Calculated properties

InGaN₂ (indium gallium nitride) (P3m1), (112̄0) surface, 5.0 Å film by HSE06@PBE -> calculated Eg 1.6 eV; vs expt.: In0.5Ga0.5N (alloy, wurtzite, P63mc): band gap = 1.75 eV (film, 295 K, optical absorption)
Ta₃Nb₂C₅ (tantalum niobium carbide) (C2/m) by r2SCAN -> average DOS within approximately ±0.4 eV of the Fermi level 0.310 states/eV per atom
NiPd intermetallic (R3̄m), (112̄0) surface, 7.9 Å film by PBE (remark: doubtful: it includes the strain energy of another functional's geometry) -> E_surf 1.7 J/m^2
Fe₄Li₄P₂SbAs (I4mm) by PET-OMat-S (machine-learned potential) -> incompressibility 59 GPa
CaZn₂As₂ (calcium zinc arsenide) (P3̄m1) by PBE -> unit-cell parameter a 4.188 Å, c 7.032 Å, ρ 4.986 g/cm³, mean NN distance 2.637 Å, minimum nearest-neighbour distance 2.541 Å; vs expt.: a = 4.162, c = 7.01 Å (diffraction), density = 5.06 g/cm³ (CaAl2Si2 type, X-ray density, X-ray diffraction)
Pb5Sn3Se8 (P2/m), neutral Se vacancy (site 3 of 5), 32-atom cell by PBEsol -> highest spin moment of any atom 0.005 Bohr magnetons
2H-germanium carbide(101̄0) surface, 8.4 Å film, hydrogen-capped by LDA -> ionization energy 4.5 eV
iodine trifluoride (Cmc2₁) by rev-vdW-DF2 -> unit-cell parameter a 5.231 Å, b lattice parameter 7.744 Å, c 6.830 Å, ρ 4.415 g/cm³, mean NN distance 2.013 Å, I–neighbour distance averaged over the 2 closest atoms 1.944 Å
Hg₅SSe₄(112̄0) surface (R3m), 8.6 Å film by WC -> calculated Eg 0.5 eV
Ni₂Pt₂GeSi(112̄0) surface (P3m1), 3.9 Å film by PBEsol -> E_surf 1.8 J/m^2
9R lithium(112̄0) surface, 7.7 Å film by r2SCAN (remark: doubtful: it includes the strain energy of another functional's geometry) -> E_surf 0.5 J/m^2
In₃AlN₄ (indium aluminum nitride) (Cm), O atom occupying a N lattice site (site 3 of 4), 1 in 16 by r2SCAN -> calculated width of the largest electronic gap close to EF 0.466 eV, calculated HOMO-LUMO gap 0.000 eV
Cu3Au-type Cu₃Pt, Ir atom occupying a Pt lattice site, 1 in 8 by LDA -> average DOS within approximately ±0.4 eV of the Fermi level 0.493 states/eV per atom
H2CuSO5 (P-1), N substituting for O (site 2 of 5), 5% N by PBE+D3(BJ) (remark: doubtful) -> calculated width of the largest electronic gap close to EF 3.499 eV, calculated HOMO-LUMO gap 0.403 eV
HfTa₂C₃ (hafnium tantalum carbide) (Cmcm), (001) surface, 4.5 Å film by PET-OMat-S (machine-learned potential) -> E_surf 1.6 J/m^2
ScAgGe (P31m) by LDA -> average DOS within approximately ±0.4 eV of the Fermi level 0.269 states/eV per atom